| formula | space group | method | remark | result | expt. |
|---|---|---|---|---|---|
| PbFCl-type CaHCl | P4/nmm | HSE06 | - | theoretical minimum direct band gap 4.94 eV | - |
| Mn2NaF6 | P21/c | r²SCAN | - | magnetic moment 1.00 μB per atom | - |
| Tm3AuN | Pm-3m | r²SCAN | 4f moments left out | max. atomic moment 0.10 μ_B; magnetization 0.11 T; absolute value of the spin polarization at E_F 51 % | - |
| CrFeLi2O4 | P2/c | PBE | - | volumetric mass density 4.42 g/cm3; formation energy ΔE_cp relative to the most competing phases 32 meV per atom; crystal binding energy relative to isolated atoms 4.89 eV atom⁻¹ | - |
| FeHgF3 | C2/m | r2SCAN+U | - | formation energy from the elements -1.70 eV atom⁻¹ | - |
| KTlO | C2/m | PBE | - | volume 24.8 Å3/atom | volume 23.41 Å³/atom (diffraction) |
| PrRu3B2 | P6/mmm | r²SCAN | - | volume 13.5 Å3/atom | volume 13.32 Å³/atom (diffraction) |
| Pd2SmSb2 | P4/nmm | PBEsol | - | f → unoccupied band transition energy within Hubbard-I 6.4 eV | - |